We ran BEEF-vdW on LaAu2In (P63/mmc, hexagonal) and found that its D(E) averaged from about 0.2 eV below to about 0.2 eV above EF is 0.671 states/eV per atom.

When Mo2Ir5Pt (Amm2, orthorhombic) is calculated with MACE-MPA-0 (machine-learned potential), the V/N is 14.6 A^3/atom.

When HfZrSi4C6 (Cm) is calculated with hybrid DFT (HSE06), the θD from the mean sound velocity is 551.3 K.

When Cu substituting for Zn (next to 4 Ca and 4 Sr) in SrCa3Zn2 (P4mm) (1 in 8) is calculated with DFT (PBEsol), the D(E) averaged from about 0.4 eV below to about 0.4 eV above EF is 0.837 states/eV per atom.

When Ba on the Cs site in CsTe (Pbam, orthorhombic) (6.25% Ba doping) is calculated with DFT (r2SCAN), the a-axis lattice constant is 6.197 angstrom, the lattice parameter b is 11.75 angstrom, the c-axis length is 4.988 angstrom, the mean distance between the dopant and its 11 nearest neighbours is 3.917 angstrom and the per-atom volume change ΔV/V0 is -1.205 %.

When a neutral native Sr interstitial in SrCu (Pnma, orthorhombic) (32-atom supercell, Sr-rich conditions) is calculated with r²SCAN+SOC (remark: doubtful: it includes the strain energy of another functional's geometry), the energy of formation is 2.03 eV.

When a (001) slab of scheelite-type CaMoO4 (I41/a, tetragonal) (d_slab = 5.7 Å) is calculated with DFT (r2SCAN), the ⟨dNN⟩ is 1.864 angstrom, the geometric slab thickness excluding atomic radii is 4.675 angstrom and the minimum atomic pair distance r_min is 1.749 angstrom.

We ran DFT (r2SCAN) on a (100) slab of BaCaSi (Pnma, orthorhombic) (d_slab = 16.9 Å) and found that its ⟨dNN⟩ is 3.118 angstrom, its geometric slab thickness excluding atomic radii is 15.96 angstrom and its minimum atomic pair distance r_min is 2.854 angstrom.

When Cd on the Cu site in Ni3Cu (C2/m, monoclinic) (on 1 of 9 sublattice sites) is calculated with DFT (r2SCAN) (remark: doubtful), the net spin magnetisation per cell is 17.86 μ_B.

We ran DFT (PBEsol) on P on the Si site (site 13 of 13) in Ge2Si13C (Cm, monoclinic) (on 1 of 39 sublattice sites) and found that its energy of substitution is -0.12 eV.

When a (110) slab of La2Rh2Au (Cmmm, orthorhombic) (d_slab = 11.4 Å) is calculated with HISS, the D(E) averaged from about 0.2 eV below to about 0.2 eV above EF is 0.429 states/eV per atom.

We ran hybrid DFT (HSE06) on a (11-20) slab of CoNi5 (P-6m2, hexagonal) (d_slab = 4.9 Å) (remark: doubtful: the run may have ended in a false, metastable or unconverged electronic or spin state) and found that its electron work function is 4.22 eV.

When Sc2Zr3N4 (P-3m1, trigonal) is calculated with DFT (r2SCAN), the D(E) averaged from about 0.4 eV below to about 0.4 eV above EF is 0.337 states/eV per atom.

When a neutral Al-on-Ag antisite (next to 2 Ag, 6 Al and 4 Co) in Co3Ag2Al3 (C2, monoclinic) (cell size N_atoms = 32) is calculated with DFT (PBEsol), the D(E) averaged from about 0.4 eV below to about 0.4 eV above EF is 0.904 states/eV per atom, the spin polarisation in the vicinity of the Fermi level is -49.91 %, the net spin magnetisation per cell is 10.24 μ_B and the maximum local spin moment is 1.190 μ_B.

When Zr2PdPtGe2 (Pmc21, orthorhombic) is calculated with MACE-MPA-0 (machine-learned potential), the E_f is -0.96 eV atom⁻¹.

When a neutral Nb vacancy defect (site 2 of 7) in TaNb7As2P6 (Cm, monoclinic) (cell size N_atoms = 32) is calculated with DFT (PBEsol), the D(E) averaged from about 0.4 eV below to about 0.4 eV above EF is 0.457 states/eV per atom.

When Co substituting for Ti in alpha-Ti (P63/mmc) (1 in 36) is calculated with PET-OMat-S (machine-learned potential), the energy of substitution is 0.36 eV.

We ran PET-OMat-S (machine-learned potential) on a neutral Te vacancy defect (4-fold site) in K2Te5 (C2/m, monoclinic) (28-atom supercell, K-rich conditions) and found that its energy of formation is 0.26 eV.

When Hf2TiSe4Te2 (C2/m) is calculated with rVV10, the bulk elastic modulus is 31 GPa.

We ran MS0 on Fr2ScInCl6 (Fm-3m, cubic) and found that its hole eff. mass (directional harmonic avg.) is 0.725 m0.

When Cs2Rh2NiS4 (Fmmm, orthorhombic) is calculated with DFT (PBEsol), the V/N is 24.6 A^3/atom.

We ran DFT (PBEsol) on a (100) slab of Mn2Fe3Ni2 (C2/m, monoclinic) (d_slab = 14.8 Å) (remark: not the ground state; doubtful) and found that its net spin moment is 0.21 μB per atom.

When In2AlGaSe4 (Pm, monoclinic) is calculated with AM05, the effective mass of electrons is 0.24 m0.

We ran PBEsol+DMFT on Zr on the Ti site in TiCo2Al2 (I4/mmm, tetragonal) (on 1 of 5 sublattice sites) and found that its largest long-lived d-shell local moment in the paramagnetic state is 0.595 μ_B and its max. d-shell μ_inst is 1.659 μ_B.

Experimentally, CoPt (P4/mmm) has an ordered moment of 1.7 μB (for Co, on a powder). We ran DFT (r2SCAN) on fct CoPt and found that its D(E) averaged from about 0.4 eV below to about 0.4 eV above EF is 0.848 states/eV per atom, its spin polarisation in the vicinity of the Fermi level is -64.47 % and its maximum local spin moment is 2.154 μ_B.

We ran DFT (PBEsol) on Ag on the Au site in Sr2CoAuN (P4/mmm, tetragonal) (on 1 of 6 sublattice sites) and found that its energy of substitution is 0.90 eV.

When TiPt3Ag2 (P2/m) is calculated with MS-PBEl, the D(E) averaged from about 0.4 eV below to about 0.4 eV above EF is 0.430 states/eV per atom.

When Cl substituting for O in Sr3AlO (Pm-3m) (1 in 8) is calculated with SCAN, the D(E) averaged from about 0.4 eV below to about 0.4 eV above EF is 0.616 states/eV per atom.

When Ta on the Hf site in ordered HfAs0.5P0.5 (R-3m, rhombohedral) (on 1 of 32 sublattice sites) is calculated with SOGGA, the D(E) averaged from about 0.4 eV below to about 0.4 eV above EF is 0.385 states/eV per atom.

When the (010) surface of CsRbO2Cl (Cm) (4.9 Å film) is calculated with r²SCAN+D3(BJ), the D(E) averaged from about 0.2 eV below to about 0.2 eV above EF is 2.049 states/eV per atom.

We ran DFT (PBEsol) on Ge on the Ga site in LaPdGaAl (R3m, rhombohedral) (on 1 of 8 sublattice sites) and found that its energy of substitution is -0.42 eV.

When Pb on the La site in A-type La2O3 (on 1 of 18 sublattice sites) is calculated with DFT (r2SCAN), the energy of substitution is 7.17 eV.